Crystal & Space group & Case & Theory & Result & experiment \\
\hline
cubic lithium bismuthide & No. 225 & - & vdW-DF-C09 & Hill-averaged shear modulus GH 24.67 GPa; isotropic Young's modulus in the Voigt–Reuss–Hill (VRH) scheme 58.35 GPa; elastic stiffness c11 43.19 GPa; elastic stiffness c12 24.39 GPa; elastic stiffness c44 45.98 GPa & - \\
trigonal Ni3In5Al & No. 156 & - & MACE-MPA-0 (machine-learned potential) & Hill-averaged shear modulus GH 33.41 GPa; isotropic Young's modulus in the Voigt–Reuss–Hill (VRH) scheme 87.06 GPa; elastic stiffness c11 117.4 GPa; elastic stiffness c12 51.51 GPa; elastic stiffness c13 52.06 GPa; elastic stiffness c33 116.7 GPa & - \\
B1 cadmium telluride & - & - & MACE-MPA-0 (machine-learned potential) & Hill-averaged shear modulus GH 18.98 GPa; isotropic Young's modulus in the Voigt–Reuss–Hill (VRH) scheme 49.82 GPa; elastic stiffness c11 75.06 GPa; elastic stiffness c12 28.77 GPa; elastic stiffness c44 16.62 GPa; Poisson's ratio νH in the Hill approximation 0.312 & CdTe (F-43m): shear modulus = 14 GPa (polycrystal, 298 K); CdTe (cubic, F-43m): Young's modulus = 36.52 GPa; CdTe (zincblende, F-43m): Poisson's ratio = 0.41 \\
tetragonal TaNiSi2 & No. 139 & - & PET-OMat-S (machine-learned potential) & Hill-averaged shear modulus GH 39.32 GPa; isotropic Young's modulus in the Voigt–Reuss–Hill (VRH) scheme 109.2 GPa; elastic stiffness c11 211.9 GPa; elastic stiffness c12 197.1 GPa; elastic stiffness c13 97.05 GPa; elastic stiffness c33 269.6 GPa & - \\
Ga3InSb4 & P-43m & - & PET-OMAD-S (machine-learned potential) & Hill-averaged shear modulus GH 24.85 GPa; isotropic Young's modulus in the Voigt–Reuss–Hill (VRH) scheme 63.50 GPa; elastic stiffness c11 69.32 GPa; elastic stiffness c12 36.75 GPa; elastic stiffness c44 32.99 GPa; Poisson's ratio νH in the Hill approximation 0.278 & - \\
CaMg2Bi2 & P-3m1 & - & MACE-MPA-0+D3(BJ) (machine-learned potential) & Hill-averaged shear modulus GH 22.82 GPa; isotropic Young's modulus in the Voigt–Reuss–Hill (VRH) scheme 57.51 GPa; elastic stiffness c11 69.14 GPa; elastic stiffness c12 27.44 GPa; elastic stiffness c13 24.54 GPa; elastic stiffness c33 68.15 GPa & - \\
monoclinic HfPtSe4 & No. 10 & - & SevenNet-0+D3(BJ) (machine-learned potential) & Hill-averaged shear modulus GH 13.53 GPa; isotropic Young's modulus in the Voigt–Reuss–Hill (VRH) scheme 37.37 GPa & - \\
rhombohedral AgZn & No. 166 & - & MACE-MPA-0 (machine-learned potential) & Hill-averaged shear modulus GH 24.33 GPa; isotropic Young's modulus in the Voigt–Reuss–Hill (VRH) scheme 66.09 GPa; Poisson's ratio νH in the Hill approximation 0.358; longitudinal sound speed in the polycrystalline material 3.545 km s⁻¹; polycrystalline transverse sound velocity 1.667 km s⁻¹; Debye temperature from elastic wave velocities 219.8 K & AgZn (Pm-3m): Debye temperature = 217.1 K (polycrystal, calorimetric, adiabatic calorimetry) \\
Eu6ZnIn & P-6m2 & - & PET-OMat-S (machine-learned potential) & Hill-averaged shear modulus GH 6.53 GPa; isotropic Young's modulus in the Voigt–Reuss–Hill (VRH) scheme 17.47 GPa; elastic stiffness c11 23.67 GPa; elastic stiffness c12 14.09 GPa; elastic stiffness c13 12.75 GPa; elastic stiffness c33 35.88 GPa & - \\
monoclinic Mg4SSeTe2 & No. 6 & - & SevenNet-0 (machine-learned potential) & Hill-averaged shear modulus GH 15.58 GPa; isotropic Young's modulus in the Voigt–Reuss–Hill (VRH) scheme 41.31 GPa; Poisson's ratio νH in the Hill approximation 0.326; longitudinal sound speed in the polycrystalline material 4.290 km s⁻¹; polycrystalline transverse sound velocity 2.180 km s⁻¹; Debye temperature from elastic wave velocities 235.8 K & - \\
cubic Ti4C3N & No. 221 & - & GFN1-xTB (tight binding) & Hill-averaged shear modulus GH 136.3 GPa; isotropic Young's modulus in the Voigt–Reuss–Hill (VRH) scheme 349.1 GPa; elastic stiffness c11 449.6 GPa; elastic stiffness c12 172.9 GPa; elastic stiffness c44 135.0 GPa; Poisson's ratio νH in the Hill approximation 0.281 & - \\
orthorhombic InAlAsSb & No. 25 & at the lattice parameters of InGaAsSb & DFT (PBEsol) & Hill-averaged shear modulus GH 27.25 GPa; isotropic Young's modulus in the Voigt–Reuss–Hill (VRH) scheme 70.23 GPa & - \\
fcc copper & - & - & GFN1-xTB (tight binding) & Hill-averaged shear modulus GH 19.02 GPa; isotropic Young's modulus in the Voigt–Reuss–Hill (VRH) scheme 52.44 GPa; elastic stiffness c11 87.64 GPa; elastic stiffness c12 64.15 GPa; elastic stiffness c44 26.28 GPa & shear modulus = 44 GPa (approximate), Young's modulus = 125 GPa (fcc), C11 = 170 GPa (fcc), C12 = 125 GPa (single crystal, 0 K), C44 = 75.42 GPa (295 K, reviewed average of published adiabatic measurements) \\
tetragonal Cu6InSn & No. 123 & - & MACE-MPA-0 (machine-learned potential) & Hill-averaged shear modulus GH 39.17 GPa; isotropic Young's modulus in the Voigt–Reuss–Hill (VRH) scheme 105.1 GPa; elastic stiffness c11 147.2 GPa; elastic stiffness c12 92.91 GPa; elastic stiffness c13 92.52 GPa; elastic stiffness c33 147.1 GPa & - \\
L10 NiFe & P4/mmm & - & EAM (force field) & Hill-averaged shear modulus GH 52.96 GPa; isotropic Young's modulus in the Voigt–Reuss–Hill (VRH) scheme 140.9 GPa; elastic stiffness c11 258.0 GPa; elastic stiffness c12 34.42 GPa; elastic stiffness c13 123.1 GPa; elastic stiffness c33 171.1 GPa & - \\
orthorhombic ordered Ga0.5Al0.5Sb & No. 46 & - & MACE-MPA-0 (machine-learned potential) & Hill-averaged shear modulus GH 25.75 GPa; isotropic Young's modulus in the Voigt–Reuss–Hill (VRH) scheme 66.22 GPa; maximum zone-centre vibrational frequency of the computational cell 285.6 cm^-1; energy relative to the ordered P-4m2 structure 0.537 meV per atom; Poisson's ratio νH in the Hill approximation 0.286; calculated Vickers hardness (empirical relation) 3.888 GPa & Ga0.5Al0.5Sb (alloy, F-43m): Knoop hardness = 335 kgf/mm² (polycrystal) \\
rhombohedral Co2Ni2Ag & No. 166 & - & PET-OMat-S (machine-learned potential) & Hill-averaged shear modulus GH 65.53 GPa; isotropic Young's modulus in the Voigt–Reuss–Hill (VRH) scheme 173.3 GPa; elastic stiffness c11 292.4 GPa; elastic stiffness c12 132.8 GPa; elastic stiffness c13 85.21 GPa; elastic stiffness c33 280.1 GPa & - \\
tetragonal IrCuAl4 & No. 123 & - & MACE-MPA-0 (machine-learned potential) & Hill-averaged shear modulus GH 54.62 GPa; isotropic Young's modulus in the Voigt–Reuss–Hill (VRH) scheme 142.0 GPa; elastic stiffness c11 219.8 GPa; elastic stiffness c12 43.48 GPa; elastic stiffness c13 72.75 GPa; elastic stiffness c33 257.6 GPa & - \\
monoclinic Pb6SeTe5 & No. 12 & - & GFN1-xTB (tight binding) & Hill-averaged shear modulus GH 48.14 GPa; isotropic Young's modulus in the Voigt–Reuss–Hill (VRH) scheme 123.5 GPa; Poisson's ratio νH in the Hill approximation 0.282; longitudinal sound speed in the polycrystalline material 4.142 km s⁻¹; polycrystalline transverse sound velocity 2.281 km s⁻¹; Debye temperature from elastic wave velocities 245.5 K & - \\
tetragonal Sn2PbSi & No. 115 & - & PW91 & Hill-averaged shear modulus GH 19.09 GPa; isotropic Young's modulus in the Voigt–Reuss–Hill (VRH) scheme 49.20 GPa; elastic stiffness c11 65.48 GPa; elastic stiffness c12 21.80 GPa; elastic stiffness c13 29.37 GPa; elastic stiffness c33 57.53 GPa & - \\
monoclinic RbInBr4 & No. 14 & - & PET-OMat-S (machine-learned potential) & Hill-averaged shear modulus GH 6.74 GPa; isotropic Young's modulus in the Voigt–Reuss–Hill (VRH) scheme 17.17 GPa; Poisson's ratio νH in the Hill approximation 0.275; longitudinal sound speed in the polycrystalline material 2.365 km s⁻¹; polycrystalline transverse sound velocity 1.318 km s⁻¹; Debye temperature from elastic wave velocities 131.0 K & - \\
triclinic Li2H6SeSO10 & No. 1 & - & MACE-MPA-0 (machine-learned potential) & Hill-averaged shear modulus GH 10.95 GPa; isotropic Young's modulus in the Voigt–Reuss–Hill (VRH) scheme 27.80 GPa; Poisson's ratio νH in the Hill approximation 0.270; longitudinal sound speed in the polycrystalline material 3.946 km s⁻¹; polycrystalline transverse sound velocity 2.216 km s⁻¹; Debye temperature from elastic wave velocities 331.8 K & - \\
cubic Li3PbGaTe4 & No. 215 & - & DFT (PBEsol) & Hill-averaged shear modulus GH 8.37 GPa; isotropic Young's modulus in the Voigt–Reuss–Hill (VRH) scheme 23.16 GPa; elastic stiffness c11 43.82 GPa; elastic stiffness c12 27.37 GPa; elastic stiffness c44 8.48 GPa & - \\
CaCdBe6S8 & P-42m & - & MACE-MPA-0 (machine-learned potential) & Hill-averaged shear modulus GH 22.61 GPa; isotropic Young's modulus in the Voigt–Reuss–Hill (VRH) scheme 61.35 GPa; elastic stiffness c11 103.6 GPa; elastic stiffness c12 54.61 GPa; elastic stiffness c13 55.03 GPa; elastic stiffness c33 105.0 GPa & - \\